Simulation summary

Cd3TeS2 (Cmc21), +2.4% uniaxial strain along [100] | DFT (r2SCAN) | unit cell dimension a: 13.28 Å | cell parameter along the b axis: 7.368 Å | c-axis length: 7.001 Å | calculated density: 5.129 g/cm³ | mean NN distance: 2.607 Å | distance from tellurium to the closest atom in its first coordination shell: 2.832 Å
tetragonal Mo1 Ta3 (P4/mmm) | DFT (LDA) | unit cell dimension a: 4.551 Å | c-axis length: 3.221 Å | calculated density: 15.90 g/cm³ | mean NN distance: 2.788 Å | distance from molybdenum to the closest atom in its first coordination shell: 2.788 Å | longest Mo–X distance (X = first-shell neighbor): 2.788 Å
rhombohedral rhodium sesquioxide (R3̄c) | DFT-PBEsol | unit cell dimension a: 5.139 Å | c-axis length: 13.90 Å | calculated density: 7.956 g/cm³ | mean NN distance: 2.032 Å | distance from oxygen to the closest atom in its first coordination shell: 2.032 Å | longest O–X distance (X = first-shell neighbor): 2.071 Å; vs expt.: a = 5.13, c = 13.85 Å (powder), density = 8.2 g/cm³ (rhombohedral)
TaWAs2Cl2 (P-6m2), at 6 GPa | PBE+D3(BJ) | unit cell dimension a: 2.971 Å | c-axis length: 13.31 Å | calculated density: 9.558 g/cm³ | mean NN distance: 2.601 Å | distance from tungsten to the closest atom in its first coordination shell: 2.510 Å | longest W–X distance (X = first-shell neighbor): 2.510 Å
Al2PBr (R-3m), at 0.5 GPa | DFT-PBE | unit cell dimension a: 3.772 Å | c-axis length: 20.00 Å | calculated density: 3.333 g/cm³ | mean NN distance: 2.646 Å | distance from aluminum to the closest atom in its first coordination shell: 2.533 Å | longest Al–X distance (X = first-shell neighbor): 2.533 Å
tetragonal As2 Ca1 Pd2 (I4/mmm), -3% biaxial strain in the (001) plane | DFT (r2SCAN) | unit cell dimension a: 4.176 Å | c-axis length: 10.58 Å | calculated density: 7.251 g/cm³ | mean NN distance: 2.632 Å | distance from calcium to the closest atom in its first coordination shell: 3.198 Å | longest Ca–X distance (X = first-shell neighbor): 3.370 Å; vs expt.: unstrained As2 Ca1 Pd2 (ThCr2Si2-type, collapsed tetragonal, I4/mmm): a = 4.282, c = 10.088 Å (powder XRD)
melilite-type Ba₂CoSi₂O₇ | PBE+U | unit cell dimension a: 8.294 Å | c-axis length: 5.460 Å; vs expt.: a = 8.171, c = 5.337 Å (293 K, diffraction)
tetragonal Ge1 Mo1 Si1 (P4/mmm) | DFT-PBEsol | unit cell dimension a: 3.242 Å | c-axis length: 8.000 Å | calculated density: 7.767 g/cm³ | mean NN distance: 2.616 Å | distance from silicon to the closest atom in its first coordination shell: 2.555 Å | longest Si–X distance (X = first-shell neighbor): 2.722 Å
orthorhombic In1 Se1 Te1 Tl1 (Ima2), +1% biaxial strain in the (010) plane | DFT-PBEsol | unit cell dimension a: 7.005 Å | cell parameter along the b axis: 8.143 Å | c-axis length: 8.286 Å | calculated density: 7.389 g/cm³ | mean NN distance: 2.884 Å | distance from thallium to the closest atom in its first coordination shell: 3.460 Å
monoclinic Ge2 Ni3 Pt1 Si2 (Pm), -0.5% uniaxial strain along [010] | DFT-PBEsol | unit cell dimension a: 5.331 Å | cell parameter along the b axis: 3.425 Å | c-axis length: 11.62 Å | calculated density: 8.967 g/cm³ | mean NN distance: 2.329 Å | distance from germanium to the closest atom in its first coordination shell: 2.305 Å
tetragonal Ag1 Au1 Cu2 Sn2 (I4mm) | DFT-PBEsol | unit cell dimension a: 4.114 Å | c-axis length: 12.64 Å | calculated density: 10.39 g/cm³ | mean NN distance: 2.674 Å
hexagonal Co3 Ga1 Ta2 (P6₃/mmc) | DFT-PBE | unit cell dimension a: 4.892 Å | c-axis length: 7.664 Å
trigonal S1 Se7 W4 (P3m1), -2% uniaxial strain along [11-20] | PBE+D3(BJ) | unit cell dimension a: 3.256 Å | c-axis length: 25.50 Å | calculated density: 9.478 g/cm³ | mean NN distance: 2.506 Å | distance from selenium to the closest atom in its first coordination shell: 2.523 Å | longest Se–X distance (X = first-shell neighbor): 2.546 Å
trigonal Mo1 W2 (P3̄m1), +3% biaxial strain in the (0001) plane | DFT-PBEsol | unit cell dimension a: 4.587 Å | c-axis length: 2.665 Å | calculated density: 15.86 g/cm³ | mean NN distance: 2.665 Å | distance from tungsten to the closest atom in its first coordination shell: 2.665 Å | longest W–X distance (X = first-shell neighbor): 2.797 Å
trigonal Hf1 Hg1 N1 Sb1 (P3m1) | DFT-PBE (remark: doubtful) | unit cell dimension a: 4.266 Å | c-axis length: 6.479 Å | average distance from the Hf site to its first coordination shell: 1.936 Å
MgZnSe2 (R-3m) | DFT-PBE | unit cell dimension a: 3.850 Å | c-axis length: 18.84 Å | calculated density: 5.100 g/cm³ | mean NN distance: 2.707 Å | distance from selenium to the closest atom in its first coordination shell: 2.693 Å | longest Se–X distance (X = first-shell neighbor): 2.751 Å
trigonal Al1 B1 N2 (P3̄m1), at 2 GPa | PBE+D3(BJ) | unit cell dimension a: 2.860 Å | c-axis length: 12.94 Å | calculated density: 2.384 g/cm³ | mean NN distance: 1.651 Å | distance from aluminum to the closest atom in its first coordination shell: 1.651 Å | longest Al–X distance (X = first-shell neighbor): 1.651 Å
monoclinic Al2 Ga1 In1 O6 (Cm), -1% uniaxial strain along [100] | DFT-PBE | unit cell dimension a: 12.12 Å | cell parameter along the b axis: 3.057 Å | c-axis length: 6.104 Å | calculated density: 5.090 g/cm³ | mean NN distance: 1.890 Å | distance from gallium to the closest atom in its first coordination shell: 1.886 Å
LiAgCl2 (R-3m) | DFT (r2SCAN) | unit cell dimension a: 3.750 Å | c-axis length: 18.93 Å | calculated density: 4.012 g/cm³ | mean NN distance: 2.638 Å | distance from silver to the closest atom in its first coordination shell: 2.768 Å | longest Ag–X distance (X = first-shell neighbor): 2.768 Å
tetragonal Al2 Au2 Pr1 (P4/nmm) | DFT-PBEsol | unit cell dimension a: 4.370 Å | c-axis length: 10.38 Å | calculated density: 9.866 g/cm³ | mean NN distance: 2.685 Å | distance from gold to the closest atom in its first coordination shell: 2.479 Å | longest Au–X distance (X = first-shell neighbor): 2.572 Å
tetragonal Au1 Mg1 Pd6 (P4/mmm), +3% biaxial strain in the (110) plane | DFT-PBEsol | unit cell dimension a: 3.923 Å | c-axis length: 8.083 Å | calculated density: 11.50 g/cm³ | mean NN distance: 2.698 Å | distance from palladium to the closest atom in its first coordination shell: 2.698 Å | longest Pd–X distance (X = first-shell neighbor): 2.847 Å
HfMo2ReS8 (P3m1), -1.5% uniaxial strain along [0001] | PBE+D3(BJ) | unit cell dimension a: 3.258 Å | c-axis length: 23.42 Å | calculated density: 6.269 g/cm³ | mean NN distance: 2.432 Å | distance from sulfur to the closest atom in its first coordination shell: 2.387 Å | longest S–X distance (X = first-shell neighbor): 2.503 Å
hexagonal La1 Li1 Ni1 (P6̄2m), -3.6% uniaxial strain along [0001] | DFT-PBE | unit cell dimension a: 7.395 Å | c-axis length: 3.918 Å | calculated density: 5.491 g/cm³ | mean NN distance: 2.790 Å | distance from lanthanum to the closest atom in its first coordination shell: 2.971 Å | longest La–X distance (X = first-shell neighbor): 3.319 Å
orthorhombic Ge3 Si7 (Imm2), at 2 GPa | DFT-PBEsol | unit cell dimension a: 3.860 Å | cell parameter along the b axis: 3.863 Å | c-axis length: 27.25 Å | calculated density: 3.387 g/cm³ | mean NN distance: 2.353 Å | distance from silicon to the closest atom in its first coordination shell: 2.341 Å